Calculated properties

According to PBEsol, SrCuSn in P63/mmc has a cell volume per atom of 26.3 A^3/atom.
According to PET-OMat-S (machine-learned potential), HgSe₄Zn₃ in P-4m2, #115 has a cell volume per atom of 25.3 A^3/atom.
At the MACE-MPA-0 (machine-learned potential) level, F₄NiSr in Cmcm, #63 shows a cell volume per atom of 14.5 A^3/atom.
At the r²SCAN level, RhRu4Ni3 in P2/m shows a cell volume per atom of 12.6 A^3/atom.
According to r²SCAN, TiW2Mn in P4/nmm (+1.2% biaxial strain in the (001) plane) has a cell volume per atom of 14.8 A^3/atom.
According to PET-OMAD-S (machine-learned potential), Zn4S2SeTe in C2 has a cell volume per atom of 22.0 A^3/atom.
At the HSE06 level, Bi2Ge2O7 in Fd-3m shows a cell volume per atom of 11.8 A^3/atom.
According to SG4, rutile SnO2 in P42/mnm has a cell volume per atom of 12.2 A^3/atom. In the lab, it shows a volume of 11.97 Å³/atom (diffraction).
At the MEAM (force field) level, AlPt₇ in Fm-3m, #225 (under an applied pressure of 2 GPa) shows a cell volume per atom of 14.7 A^3/atom.
At the r2SCAN+D3(BJ) level, HIrS2 in Pmn21 shows a cell volume per atom of 15.7 A^3/atom.
According to rVV10, C₂₆H₁₇F₂NO₄ in P-1, #2 (under an applied pressure of 4 GPa) has a cell volume per atom of 8.2 A^3/atom. When C26H17F2NO4 (P-1) at ambient pressure is measured, the volume is 10.11 Å³/atom (173 K, diffraction).
At the r²SCAN level, Al₄Cr in I4/m, #87 (non-spin-polarized) shows a cell volume per atom of 14.1 A^3/atom.
According to N12, Ga₃InP₂Sb₂ in Cmm2, #35 (+3% [100] uniaxial strain) has a cell volume per atom of 25.6 A^3/atom.
According to r²SCAN, TaTi3C2V2 in Pmm2 has a cell volume per atom of 14.2 A^3/atom.
According to SOGGA, Ce₂Li₂O₂STe in Imma, #74 has a cell volume per atom of 17.8 A^3/atom.
At the r²SCAN level, TiCo5 in F-43m (remark: doubtful) shows a cell volume per atom of 11.8 A^3/atom.
At the rVV10 level, In₂O₄Sr₃Te₂ in R-3m, #166 (under an applied pressure of 3 GPa) shows a cell volume per atom of 19.8 A^3/atom.
At the r²SCAN level, AlBSb₂ in R3m, #160 ((10-10) in-plane biaxial strain of +2.25%) shows a cell volume per atom of 24.5 A^3/atom.
According to r²SCAN, bismuth disulfide in C2/m, #12 (under an applied pressure of 1 GPa) has a cell volume per atom of 24.1 A^3/atom.
At the PBEsol level, In3BAs4 in Cm shows a cell volume per atom of 23.9 A^3/atom.
According to PET-OMat-S (machine-learned potential), Pt₃Te₂ in R32, #155 ((11-20) in-plane biaxial strain of -1.5%) has a cell volume per atom of 21.4 A^3/atom.
At the r2SCAN+D3(BJ) level, orthorhombic mercury(II) oxide (-2.4% [010] uniaxial strain) shows a cell volume per atom of 16.0 A^3/atom. In experiments on unstrained HgO (Pnma), the volume is 16.07 Å³/atom (diffraction).
At the r²SCAN level, LaMnNP in P4/nmm, #129 (non-spin-polarized) shows a cell volume per atom of 14.7 A^3/atom.
At the SevenNet-l3i5 (machine-learned potential) level, HfTiNi2Si2 in Amm2 (-1.5% biaxial strain in the (001) plane) (remark: doubtful: it relaxed to a cell whose proportions differ from the given one's by over 8%) shows a cell volume per atom of 14.3 A^3/atom.
At the PBEsol level, Rh5Ag in Cmmm shows a cell volume per atom of 14.0 A^3/atom.
According to MACE-MPA-0 (machine-learned potential), YSc2In2N5 in C2/m has a cell volume per atom of 12.7 A^3/atom.
According to r²SCAN, La5SbBi4 in I4/m (+2% uniaxial strain along [001]) has a cell volume per atom of 37.1 A^3/atom.
According to r2SCAN+D3(BJ), HfS₁₀Ti₄ in P-3m1, #164 ((0001) in-plane biaxial strain of +3%) has a cell volume per atom of 20.6 A^3/atom.
At the r²SCAN level, Au₈BiIn₂ in P-1, #2 ((100) in-plane biaxial strain of -0.8%) shows a cell volume per atom of 20.3 A^3/atom.
According to r²SCAN, Sr2LiAuIn4 in Amm2 has a cell volume per atom of 26.0 A^3/atom.
According to r2SCAN+D3(BJ), CCl₃F₃Si in C2/m, #12 (under an applied pressure of 1.5 GPa) has a cell volume per atom of 18.4 A^3/atom. As measured, CCl3F3Si (C2/m) at ambient pressure has a volume of 21.24 Å³/atom (diffraction).
According to PET-OMat-S (machine-learned potential), As₃Be₂PPbSn in P1, #1 has a cell volume per atom of 22.6 A^3/atom.